- POFCl2 (P21/c, #14), at 4 gigapascals: MACE-MPA-0+D3(BJ) (machine-learned potential) (remark: without LO-TO splitting) maximum zone-center phonon frequency (no LO-TO splitting) 1262 cm-1
- Pb2AlNbO6 (Fm-3m, #225): LDA direction-averaged hole mass m_h (harmonic mean) 0.422 m₀
- beta-NaFeO2-type magnesium tin nitride: HSE06 theoretical E_g 2.28 eV; vs lab value: MgSnN2 (alloy, Fm-3m): band gap 2.3 eV
- Al4N3As (Pmm2, #25): PBEsol formation energy from the elements -0.97 eV atom⁻¹
- CuHg2InSe4 (I-4, #82): SevenNet-l3i5 (machine-learned potential) (remark: without LO-TO splitting) maximum zone-center phonon frequency (no LO-TO splitting) 196 cm-1
- MgCd2Se3 (Cmc21, #36), biaxially strained by +1% in the (001) plane: r²SCAN V/N 28.3 Å^3/atom
- Ga4N3P (Cm, #8), with the lattice vectors of Al4N3P: M06 theoretical E_g 1.33 eV
- SrLi2SiTe4 (I-42m), +0.8% biaxial strain in the (001) plane: PBEsol (remark: without LO-TO splitting) maximum zone-center phonon frequency (no LO-TO splitting) 349 cm-1
- LiSr2LaSe4 (P2/m, #10): HISS lowest optical phonon frequency at Γ (imaginary shown as negative) -63.00 cm-1
- NaAlSnTe4 (I-4, #82): PBEsol (remark: doubtful) orientationally averaged electronic relative permittivity ε_r,∞ 7.857, directionally averaged long-wavelength refractive index 2.803
- ZrCoZnIn (F-43m, #216): r2SCAN-L electronic DOS in a window of about ±0.2 eV centered on the Fermi energy 0.391 states/eV per atom, Fermi velocity averaged over the Fermi surface 1.844 10⁵ m/s
- Ba2Ag2S2Se (C2/m, #12), biaxially strained by +1.5% in the (001) plane: PBEsol lowest optical phonon frequency at Γ (imaginary shown as negative) 50.94 cm-1
- CuAgCdGeTe4 (I-4): LDA polycrystalline transverse sound velocity 1.655 km/s, θ_D from elastic constants 180.0 K
- Ga6P3Sb2As (Cm, #8): PBEsol Voigt–Reuss–Hill shear modulus 41.70 GPa, Young's modulus (Voigt–Reuss–Hill average) 104.0 GPa, highest Gamma-point phonon wavenumber of the calculated cell 357.2 cm-1, excess enthalpy over a mechanical mixture of Cm Ga2PAs and Cm Ga2PSb 2.706 meV/atom, Poisson's ratio (Voigt–Reuss–Hill average) 0.247, empirical Vickers hardness estimate 6.297 GPa
- InAlPAs (Pmm2, #25), biaxially strained by +2% in the (001) plane: rSCAN V/N 24.6 Å^3/atom
- Pb2CdSnTe4 (R-3m, #166): LDA (remark: without LO-TO splitting) maximum zone-center phonon frequency (no LO-TO splitting) 132 cm-1
- Li2B (R-3m, #166): r²SCAN crystallographic density D_x 0.936 g/cm³, average nearest-neighbor distance 2.349 Å, lattice parameter a 3.032 Å, lattice parameter c 32.99 Å, mean radius of the first coordination shell around the lithium site 2.826 Å
- Zr2O (P-3m1): HSE06 electronic DOS in a window of about ±0.2 eV centered on the Fermi energy 0.240 states/eV per atom, Fermi velocity averaged over the Fermi surface 6.773 10⁵ m/s
- CaPd2GeSi (I4mm): MACE-MPA-0 (machine-learned potential) elastic stiffness coefficient c44 36.76 GPa, Poisson's ratio (Voigt–Reuss–Hill average) 0.337, polycrystalline longitudinal sound velocity 4.526 km/s, polycrystalline transverse sound velocity 2.242 km/s, θ_D from elastic constants 284.1 K
- MgZn3Se4 (R3m): r2SCAN+D3(BJ) V/N 23.2 Å^3/atom
- MgY2ScN (P4/mmm): r²SCAN lowest optical phonon frequency at Γ (imaginary shown as negative) 116.2 cm-1
- V3Cu5 (Amm2, #38): PET-OMat-S (machine-learned potential) formation energy from the elements 0.18 eV atom⁻¹
- SrGa2Si2 (P-3m1, #164): PBEsol (remark: doubtful) direction-averaged Drude plasma frequency 3.151 eV, Drude ħω_p (ab-plane component) 3.435 eV
- Ni3Co (Pm-3m, #221), with the lattice vectors of Ni3Sn: r²SCAN net magnetic moment μ 1.09 Bohr magnetons per atom; vs lab value: unstrained Ni3Co (alloy, Fm-3m): saturation moment per atom 0.9625 μB (magnetic induction)
- P4O2S2TeSe (Cm, #8): HSE06+D3(BJ) formation energy from the elements -0.35 eV atom⁻¹
- BaHgSe2 (Amm2, #38), under uniaxial strain of +1% in the [100] direction: HSE06 theoretical lowest direct band-gap energy E_dir 2.039 eV; vs lab value: unstrained BaHgSe2 (Pmc21): band gap 1.56 eV (optical diffuse reflectance spectroscopy)
- YHOSe (P21/m, #11), (001) plane strained biaxially by -4.5%, remaining dimensions unchanged: HSE06 theoretical lowest direct band-gap energy E_dir 3.498 eV, strain energy per atom 39.92 meV/atom, ⟨σ_∥⟩ (tension positive) -9.357 GPa
- CaAuSi3 (I4mm): r2SCAN+SOC V/N 18.4 Å^3/atom
- Y3Rh2Ag (P4/mmm, #123), biaxially strained by -0.75% in the (001) plane: WC strain energy per atom 1.125 meV/atom, ⟨σ_∥⟩ (tension positive) -1.088 GPa
- MgCd3Se2Te2 (Amm2): HSE12 bulk modulus K 45 GPa
- Ti2MnRu (Fm-3m, #225): PBEsol lowest optical phonon frequency at Γ (imaginary shown as negative) 225.0 cm-1
- Cs3KBeBi2 (R3m, #160): PET-OMat-S (machine-learned potential) formation energy from the elements -0.25 eV atom⁻¹